Calculated properties

Calculations on ordered Mg1.5Zn0.5PbS2Se (P1) with HSE06 hybrid DFT yield a theoretical minimum direct energy gap of 2.644 eV and a hole effective mass m_h* harmonically averaged over directions of 0.955 m_e.

Calculations on LuInPbCl6 (P312) with HSE06 hybrid DFT yield a theoretical minimum direct energy gap of 4.726 eV.

Calculations on BaScO6I (P312) (on the lattice of BaGdO6I) with r2SCAN meta-GGA yield a theoretical minimum direct energy gap of 2.631 eV.

Calculations on C18H14N2S4 (P21/c) (+0.5% biaxial strain in the (100) plane) with DD-r2SCANH yield a theoretical minimum direct energy gap of 4.077 eV.

With B1WC, we obtain for Ba4CaTe5 (R-3m) a theoretical minimum direct energy gap of 2.880 eV.

Calculations on SrLa2SnO6 (R-3) (on the lattice of CaLa2SnO6) with DSH yield a theoretical minimum direct energy gap of 7.498 eV.

Calculations on CsAs4N3O6 (P6/mmm) (+5.4% shear strain between [1-100] and [11-20]) with CAM-B3LYP yield a theoretical minimum direct energy gap of 7.463 eV.

With GGA-PBEsol, we obtain for BaAl2ZrO6 (P4/mmm) a theoretical minimum direct energy gap of 2.124 eV.

With GGA-PBEsol, we obtain for PbZn5Se6 (P3m1) a theoretical minimum direct energy gap of 1.063 eV.

Calculations on Ag2TiCl6 (R-3) with GW (G₀W₀@r2SCAN) yield a theoretical minimum direct energy gap of 3.196 eV.

Calculations on ordered CsCaP0.5As0.5 (P4mm) with B1WC yield a theoretical minimum direct energy gap of 2.693 eV.

Calculations on dicesium pentasulfide (Cs2S5) (C2/m) with GGA-PBEsol yield a theoretical minimum direct energy gap of 1.424 eV.

Calculations on C34H22S4 (C2/m) (at 1 GPa) with SCC-DFTB+LJ (tight binding) yield a theoretical minimum direct energy gap of 0.943 eV.

Calculations on SiO2 (P1) with DFT-LDA yield a theoretical minimum direct energy gap of 5.620 eV. When SiO2 (P42/mnm) is measured, the optical gap is 8.75 eV (single crystal, 290 K, optical absorption threshold).

With HSE06 hybrid DFT, we obtain for IGZO (ZnInGaO4) (Imma) a theoretical minimum direct energy gap of 3.354 eV. Experiment gives ZnInGaO4 (R-3m) a band gap of 3.5 eV (single crystal).

With GW (G₀W₀@HSE06), we obtain for MgCd2SSe2 (P3m1) a theoretical minimum direct energy gap of 2.064 eV.

With HSE06 hybrid DFT, we obtain for Li5NI2 (Immm) (on the lattice of Li5NBr2) a theoretical minimum direct energy gap of 3.385 eV.

Calculations on barium monoselenide (BaSe) (P63/mmc) with HSE06 hybrid DFT yield a theoretical minimum direct energy gap of 3.297 eV and a hole effective mass m_h* harmonically averaged over directions of 0.497 m_e. In experiments on BaSe (NaCl type, Fm-3m), the smallest direct gap is 3.66 eV (single crystal, 2 K, direct gap at X point).

Calculations on BaPb2Nb2O8 (R3m) with LAK yield a theoretical minimum direct energy gap of 4.447 eV.

Calculations on Cs3SF (Pm-3m) (on the lattice of Rb3SF) with GW (G₀W₀@r2SCAN) yield a theoretical minimum direct energy gap of 4.413 eV.

With HISS+SOC, we obtain for ordered Ba0.5Sr0.5ZrO3 (R3m) (at 10 GPa) (remark: doubtful: the cell's symmetry or starting geometry may have kept it from a lower structure) a theoretical minimum direct energy gap of 5.760 eV.

Calculations on ordered Sn0.5Ge0.5O (P4/nmm) with rev-vdW-DF2 yield a theoretical minimum direct energy gap of 0.865 eV.

With HSE06 hybrid DFT, we obtain for Ag3AsO4 (P-43n) (-3% biaxial strain in the (001) plane, other dimensions held) (remark: doubtful) a theoretical minimum direct energy gap of 1.233 eV. Experimentally, unstrained Ag3AsO4 (P-43n) has a band gap of 1.6 eV (powder).

With r2SCAN0, we obtain for corundum-type Mg4Ta2O9 (+2% biaxial strain in the (11-20) plane) a theoretical minimum direct energy gap of 7.027 eV.

Calculations on C10Br8N2 (P21/c) with HSE06+D3(BJ) yield a theoretical minimum direct energy gap of 3.452 eV and a hole effective mass m_h* harmonically averaged over directions of 3.484 m_e.

Calculations on C10H2Cl2O2S2 (P21/c) with r2SCAN+D3(BJ) yield a theoretical minimum direct energy gap of 0.890 eV.

Calculations on BeZnSe2 (Cm) (-0.8% uniaxial strain along [010]) with HSE06 hybrid DFT yield a theoretical minimum direct energy gap of 3.436 eV, a strain energy of 0.452 meV atom⁻¹ and a uniaxial stress σ (positive in tension) of -0.845 GPa.

Calculations on titanium trisulphide (TiS3) (P21/m) (+1.5% shear strain between [010] and [001]) with r2SCAN50 yield a theoretical minimum direct energy gap of 3.555 eV. Experimentally, TiS3 (P21/m) has an optical gap of 1.07 eV (at an unstated temperature, from the photocurrent's spectrum, on interconnected ribbons).

Calculations on AlGaS2Te (Pmm2) with HSE06 hybrid DFT yield a theoretical minimum direct energy gap of 3.321 eV and a hole effective mass m_h* harmonically averaged over directions of 2.015 m_e.

Calculations on C6H4BCl3N2Te (C2/m) with DD-r2SCANH yield a theoretical minimum direct energy gap of 2.833 eV.

With r2SCAN50+SOC, we obtain for C3Cl3N3 (C2/c) a theoretical minimum direct energy gap of 8.260 eV.

With r2SCAN meta-GGA, we obtain for RbKAuAs (P21/m) a theoretical minimum direct energy gap of 1.218 eV.